DFT results

Crystal, Space group, Case, Theory, Remark, Result, lab value
boron phosphide (BP), "P-6m2, #187", -2% biaxial strain in the (0001) plane, rev-vdW-DF2, -, theoretical smallest direct gap 0.741 eV, "BP (F-43m): smallest direct gap 4.25 eV (film, photo- and electroreflectance)"
ordered Sr0.5Ba0.5RuO3, "P4/mmm, #123", -1% biaxial strain in the (001) plane, GGA-PBEsol, -, lattice parameter along the a axis 3.907 Å; unit-cell edge length c 7.944 Å; mass density 7.162 g/cm3; average nearest-neighbor distance 2.120 Å; minimum first-shell distance around Sr 2.739 Å; longest Sr–neighbour distance in the first coordination sphere 2.763 Å, -
zirconium diselenide (ZrSe2), "Pca21, #29", -, DFT-LDA, doubtful: it includes the strain energy of another functional's geometry, enthalpy of formation -1.26 eV/atom, -
BaCdAs2O7, P-1, "+3% biaxial strain in the (001) plane, other dimensions held", HSE06@PBE, -, theoretical Eg 4.26 eV, -
HfMoNa2O6, "R3, #146", "+1.5% uniaxial strain along [1-100], other dimensions held", GGA-PBEsol, -, elastic strain energy 1.667 meV per atom; uniaxial tensile stress (negative in compression) 3.312 GPa, -
zinc metastannate (ZnSnO3), "R32, #155", -, MACE-MPA-0 (machine-learned potential), -, mean atomic volume 11.8 Å³ per atom, -
ordered ZnSe0.5Te0.5, "P3m1, #156", -, Stillinger-Weber (force field), without LO-TO splitting, highest optical phonon frequency at Γ 319 cm-1, -
ordered Cd0.5Zn0.5In2O4, "F-43m, #216", at 20 GPa, GLLB-SC, -, theoretical smallest direct gap 3.430 eV, -
CdMg3S3Se3Zn2, "P31m, #157", -, HSE06@PBE, -, theoretical smallest direct gap 2.764 eV, -
TcN, P63/mmc, -, CHGNet 0.3.0 (machine-learned potential), -, mean atomic volume 9.8 Å³ per atom, -
MoSi2Ta, "R-3m, #166", -, GGA-PBEsol, -, "near-Fermi-level density of states (DOS, window half-width ≈ 0.2 eV) 0.901 states/eV per atom; avg. Fermi velocity vF 3.693 10⁵ m/s", -
ordered Ge0.5Si2.5N4, "Pm, #6", +2% uniaxial strain along [010], GGA-PBE, -, mean atomic volume 11.1 Å³ per atom, -